Task: estimate the RPBE result for tetragonal ZnSb2O6 (space group P4_2/mnm).
Answer: calculated bandgap 0.44 eV
In the lab, it shows a band gap of 3.31 eV (single crystal, 295 K, UV-vis absorption edge).

Task: estimate the BLYP result for tetragonal WNa3O4Cl (space group P4/nmm).
Answer: calculated bandgap 4.57 eV

Task: estimate the G0W0@r2SCAN, plus r2SCAN's shift by spin-orbit coupling result for orthorhombic BaBr2 (space group Pnma) (on the r2SCAN+rVV10 structure).
Answer: calculated bandgap 6.61 eV

Q: What does PBE+U give for orthorhombic Ta2NiS5 (tantalum nickel sulfide) (space group Cmcm)?
A: The calculated bandgap is 0.00 eV.
In experiments on it, the optical gap is 0.27 eV (for direct transitions, at an unstated temperature, by infrared spectroscopy, on a single crystal).

Task: estimate the vdW-DF3-opt2 result for B20 FeGe (space group P213).
Answer: calculated bandgap 0.00 eV
When it is measured, the band gap is 0 eV (a metal, no gap).

Task: estimate the HISS result for monoclinic Ba2ZnV2O8 (barium zinc vanadium oxide) (space group P2_1/c) (structure relaxed at the r²SCAN level).
Answer: calculated bandgap 5.89 eV

Task: estimate the SCAN result for tetragonal ThOS (space group P4/nmm).
Answer: calculated bandgap 1.52 eV
As measured, it has a band gap of 2.22 eV (single crystal, single-crystal optical absorption).

Q: What does DD-RSH-CAM with spin-orbit coupling give for CdI2-type GeI2 (space group P-3m1) (based on the r²SCAN-rVV10 crystal structure)?
A: The calculated bandgap is 2.69 eV.
As measured, it has a band gap of 2.59 eV (optical measurement).